{"formula": "monoclinic Hf2 N2 O1 (100)", "sg": "C2/m, No. 12", "case": "4.4 Å film", "xc": "PBE0+D3(BJ)", "calculated band gap [eV]": 3.15}
{"formula": "monoclinic ordered HfSe0.5S1.5", "sg": "Cm, No. 8", "xc": "LDA", "calculated band gap [eV]": 0.54}
{"formula": "orthorhombic Rb1 Te1 Tl1 (010)", "sg": "Pnma, No. 62", "case": "5.1 Å film", "xc": "HSE06@PBE", "calculated band gap [eV]": 1.95}
{"formula": "beta-SnF2 (001)", "case": "8.2 Å film", "xc": "HSEsol", "calculated band gap [eV]": 4.59}
{"formula": "LaYO3", "sg": "P3m1", "case": "(11-20) surface, 7.6 Å film", "xc": "HSE06@PBE", "calculated band gap [eV]": 4.27}
{"formula": "scheelite-type HfGeO4", "xc": "r2SCAN", "calculated band gap [eV]": 4.75}
{"formula": "orthorhombic Ge2 Li1 N3", "sg": "Cmc2_1, No. 36", "xc": "PBEsol0", "calculated band gap [eV]": 5.04, "lab value": "band gap 3.9 eV (powder, diffuse reflectance)"}
{"formula": "ZrTa2", "sg": "I4/mmm", "xc": "WC", "calculated band gap [eV]": 0.00}
{"formula": "tetragonal Ge1 S2", "sg": "P4_2/nmc, No. 137", "case": "2D sheet, 3 layers", "xc": "HSE06@PBE", "calculated band gap [eV]": 2.27, "lab value": "bulk Ge1 S2 (amorphous): optical gap 3.07 eV (298 K, Tauc gap)"}
{"formula": "tetragonal Mg1 O6 Sb2 (100)", "sg": "P4_2/mnm, No. 136", "case": "7.1 Å film", "xc": "PBE0@PBE", "calculated band gap [eV]": 4.26, "lab value": "bulk Mg1 O6 Sb2 (P42/mnm): optical gap 4.3 eV (powder, optical)"}
{"formula": "monoclinic Fe1 Ni1 (100)", "sg": "C2/m, No. 12", "case": "16.5 Å film", "xc": "r2SCAN", "calculated band gap [eV]": 0.00}
{"formula": "rhombohedral Al2 O3 (11-20)", "sg": "R3m, No. 160", "case": "10.6 Å film", "xc": "HSE06@PBE", "calculated band gap [eV]": 5.01, "lab value": "bulk Al2 O3 (α, R-3c): band gap 8.8 eV (direct)"}
{"formula": "rhombohedral ordered Mg0.5Zn0.5Te (11-20)", "sg": "R3m, No. 160", "case": "11.0 Å film", "xc": "HSE06@PBE", "calculated band gap [eV]": 2.74}
{"formula": "LiGaC", "sg": "F-43m", "xc": "PBEsol", "calculated band gap [eV]": 0.93}
{"formula": "Mg1 S3 Sb1", "case": "2D sheet", "xc": "PBE0@PBE", "calculated band gap [eV]": 3.07}
{"formula": "elpasolite Cs2KScCl6", "sg": "Fm-3m, No. 225", "xc": "LDA", "calculated band gap [eV]": 3.87}
{"formula": "β-Si3N4 (0001)", "case": "7.3 Å film", "xc": "HSE06@PBE", "calculated band gap [eV]": 3.21, "lab value": "bulk Si3N4 (amorphous): band gap 5.0 eV (298 K)"}
{"formula": "marcasite-type CuSe2", "xc": "revPBE", "calculated band gap [eV]": 0.00, "lab value": "CuSe2 (Pa-3): band gap 0 eV (a metal, no gap)"}
{"formula": "beta-Ge3N4", "sg": "P6_3/m, No. 176", "xc": "GLLB-SC", "calculated band gap [eV]": 3.67}
{"formula": "Si-I", "xc": "HSE06@PBE", "calculated band gap [eV]": 1.15, "lab value": "band gap 1.12 eV (cubic, 298 K)"}
{"formula": "tetragonal Ca2 Ga1 O6 Ta1", "sg": "I4/m, No. 87", "xc": "PBEsol", "calculated band gap [eV]": 4.32}
{"formula": "rhombohedral Sb1 Sc1 Se2 Te1", "sg": "R3m, No. 160", "case": "2D sheet, 1 layer", "xc": "PBE+D3(BJ)", "calculated band gap [eV]": 0.61}
{"formula": "PbGe3STe3", "sg": "Pm", "xc": "GW (G₀W₀@PBE)", "calculated band gap [eV]": 0.44}
{"formula": "hexagonal ordered InSe0.5S0.5", "sg": "P6_3mc, No. 186", "xc": "HSE06@PBE", "calculated band gap [eV]": 1.22}